Computed values

87R-silicon carbide, biaxially strained by +1.6% in the (0001) plane by DFT-HSE06 -> volume 10.6 Å3/atom [expt.: unstrained SiC (R3m): volume = 10.35 Å³/atom (diffraction)]
C2H9N4O4As in No. 9, at p = 1 GPa by rVV10 -> volume 8.8 Å3/atom
Eu2H3F in No. 164 by DFT-HSE06 -> volume 13.5 Å3/atom
CaZnSeTe in No. 160 by WC -> volume 30.6 Å3/atom
InNiGaF6 in P312 by DFT-PBEsol -> volume 15.5 Å3/atom
Ag2HgSnSe4 in No. 31, uniaxially strained by -2% along [001] by DFT-PBEsol -> volume 27.2 Å3/atom [expt.: unstrained Ag2HgSnSe4 (Pmn21): volume = 27.13 Å³/atom (diffraction)]
Cu2InBSe4 in No. 40 by DFT-r2SCAN -> volume 20.7 Å3/atom
NbO2 in Fmm2 by rVV10 -> volume 12.8 Å3/atom [expt.: NbO2 (I41/a): volume = 11.72 Å³/atom (diffraction)]
Ag3Cu3Pt in No. 63, biaxially strained by +1% in the (100) plane by optPBE-vdW -> volume 15.3 Å3/atom
Sc4ZrAg5 in No. 123 by HSE12s -> volume 20.4 Å3/atom
Cs3SbBr6 in No. 225 by PET-OMat-S (machine-learned potential) -> volume 48.4 Å3/atom
Pu2Fe in No. 189 by DFT-PBEsol (remark: doubtful) -> volume 19.2 Å3/atom
CH7Ga3O in No. 2, at p = 1.5 GPa by HSE06+D3(BJ) -> volume 12.4 Å3/atom
V2WSi6 in No. 21 by DFT-PBEsol -> volume 12.8 Å3/atom
AlAu3O6 in No. 12, uniaxially strained by +1% along [010] by DFT-HSE06 (remark: doubtful: two programs disagree under PBEsol) -> volume 12.3 Å3/atom
Fe2MoTe6 in No. 12 by rVV10 -> volume 24.7 Å3/atom
tetragonal bismuth oxybromide in No. 129, biaxially strained by -3% in the (001) plane by r²SCAN+D3(BJ) -> volume 20.6 Å3/atom [expt.: unstrained BiOBr (P4/nmm): volume = 20.64 Å³/atom (diffraction)]
Pd3Se4 in No. 12 by DFT-HSE06 -> volume 19.5 Å3/atom
Sr2CuO2I in No. 166, biaxially strained by -1.6% in the (0001) plane by PET-MAD-S 1.6 (machine-learned potential) -> volume 23.4 Å3/atom
Hg2PoTe in P4/mmm, +1% uniaxial strain along [110] by DFT-r2SCAN -> volume 29.5 Å3/atom
SrYAuS3 in No. 11 by DFT-r2SCAN -> volume 23.6 Å3/atom
GeTiO3 in No. 99, at p = 4 GPa by OFR2 -> volume 11.7 Å3/atom
Na2ZnSnSe4 in No. 121, at p = 4 GPa by WC -> volume 21.2 Å3/atom
Co4PtNiAl2 in No. 65 by EAM (force field) -> volume 12.7 Å3/atom